Simulation summary

According to r²SCAN+rVV10, SnGeSe2 in Pmc21 (-4.5% uniaxial strain along [100]) has a computed smallest direct gap of 1.005 eV.
According to PET-MAD-S 1.6 (machine-learned potential), the gallium aluminum phosphide GaAlP2 in P-4m2 has a volume of 20 Å³ per atom.
According to GGA-PBE, BaCaFeNbO6 in F-43m (on the lattice of SrCaFeNbO6) (remark: doubtful) has a density of states within about 0.2 eV of the Fermi level of 0.491 states/eV per atom and a spin polarisation near the Fermi level of -31.06 %.
At the PET-OMat-S (machine-learned potential) level, Al6N5P in P3m1 shows an elastic constant C44 of 86.76 GPa, a Poisson's ratio (Hill average) of 0.254, a Vickers hardness (empirical estimate) of 13.64 GPa, a longitudinal speed of sound in a polycrystal of 9.458 km/s, a transverse speed of sound in a polycrystal of 5.433 km/s and an elastic Debye temperature of 787.2 K.
At the SCAN level, the bismuth lead oxide Bi2Pb2O7 in Fd-3m (remark: doubtful: the average over energy may be far from the value at the Fermi level itself, and can even change the other way) shows a density of states within about 0.4 eV of the Fermi level of 0.316 states/eV per atom.
According to PBE+D3(BJ), a 2D sheet of C has a mean in-plane Young's modulus of the sheet of 345.9 N/m.
Measurements on HgTe (F-43m) find a shear modulus of 14.6 GPa (290 K, Hill average from single-crystal stiffnesses), a Young's modulus of 39.4 GPa (290 K, Hill average from single-crystal stiffnesses), a C11 of 54.8 GPa (zincblende, 290 K), a C12 of 38.1 GPa (zincblende, 290 K), a C44 of 20.4 GPa (single crystal, 290 K) and a Poisson's ratio of 0.344 (isotropic average of measured elastic constants). According to MACE-MPA-0 (machine-learned potential), zinc-blende HgTe has a shear modulus (Hill average) of 14.54 GPa, a Young's modulus (Hill average) of 38.70 GPa, an elastic constant C11 of 49.33 GPa, an elastic constant C12 of 32.47 GPa, an elastic constant C44 of 20.94 GPa and a Poisson's ratio (Hill average) of 0.331.
According to GGA-PBEsol, the copper chromium oxide CuCr2O3 in C2/m (on the lattice of CuNi2O3) has a largest spin moment on one atom of 3.302 μB.
At the GFN1-xTB (tight binding) level, Mo2S3Se in P3m1 (remark: doubtful: it relaxed to a cell whose proportions differ from the given one's by over 8%) shows a volume of 18 Å³ per atom.
At the GGA-PBE level, Ba2Ti2Fe2As4O in I4/mmm (+3.6% biaxial strain in the (001) plane, other dimensions held) (remark: doubtful) shows a density of states within about 0.4 eV of the Fermi level of 0.764 states/eV per atom, an energy relative to the unstrained cell of 34.53 meV/atom and a mean in-plane stress, positive in tension of 7.173 GPa.
Measurements on unstrained MgTe2 (Pa-3) find a = 7.025 Å (diffraction). According to GGA-PBEsol, pyrite-type MgTe2 (+3% biaxial strain in the (111) plane) has a lattice constant a of 7.089 Å, a density of 5.220 g/cm³, a mean distance to the nearest neighbour of 2.838 Å, a shortest distance from Mg to its first shell of neighbours of 2.950 Å, a longest distance from Mg to its first shell of neighbours of 3.002 Å and a strain normal to the (111) plane of -2.244 %.
According to SCAN, Hf2WTiO8 in C2/m (remark: doubtful) has a density of states within about 0.4 eV of the Fermi level of 0.513 states/eV per atom.
According to DFT-LDA, Li2NbBiO6 in R3 has a computed band gap of 1.6 eV.
According to GGA-PBEsol, the cadmium mercury sulfide CdHgS2 in P3m1 (+1% uniaxial strain along [11-20]) has a volume of 25 Å³ per atom.
In the lab, unstrained TiO2 (rutile, P42/mnm) shows a smallest direct gap of 3.2 eV. According to HSE, rutile TiO2 in P42/mnm (+3% biaxial strain in the (110) plane, other dimensions held) has a computed smallest direct gap of 3.330 eV.
At the r²SCAN level, NaPb2O6I in Fm-3m shows a computed smallest direct gap of 3.145 eV.
At the GGA-PBE level, RuCoPtNi in Pmmm shows a formation energy of 0.1 eV per atom.
When AlN (F-43m) is measured, the highest zone-centre phonon is 646 cm⁻¹ (film, infrared spectroscopic ellipsometry). According to r²SCAN, AlN in F-43m (at 3 GPa) (remark: without LO-TO splitting) has a highest zone-center phonon of 676 cm⁻¹.
According to GGA-PBE, In3GaP2As2 in Cm (+2% biaxial strain in the (001) plane) has a lattice constant a of 14.30 Å, a lattice constant b of 4.294 Å, a lattice constant c of 7.203 Å, a density of 4.789 g/cm³, a mean distance to the nearest neighbour of 2.553 Å and a shortest distance from Ga to its first shell of neighbours of 2.444 Å.
According to GGA-PBE, GeHfO3 in Amm2 has a lattice constant a of 4.050 Å, a lattice constant b of 5.799 Å, a lattice constant c of 6.086 Å, a density of 6.950 g/cm³, a mean distance to the nearest neighbour of 1.972 Å and a shortest distance from O to its first shell of neighbours of 1.919 Å.
At the GGA-PBE level, the chromium cobalt nickel boride CrCoNi2B4 in Pm (+0.75% biaxial strain in the (001) plane) shows a density of states within about 0.2 eV of the Fermi level of 0.486 states/eV per atom, an energy relative to the unstrained cell of 0.927 meV/atom and a mean in-plane stress, positive in tension of 2.749 GPa.
According to r²SCAN, a 2D sheet of lead mercury selenide PbHgSe2 (-1.5% biaxial strain in its plane) (remark: doubtful) has an electron affinity of 5.1 eV.
According to PET-OMat-S (machine-learned potential), Ti3W3Ru7 in R3m (-1.2% biaxial strain in the (0001) plane) has a volume of 15 Å³ per atom.
At the GGA-PBE level, Al5In3P2Bi2Sb4 in Cm shows a formation energy of -0.1 eV per atom.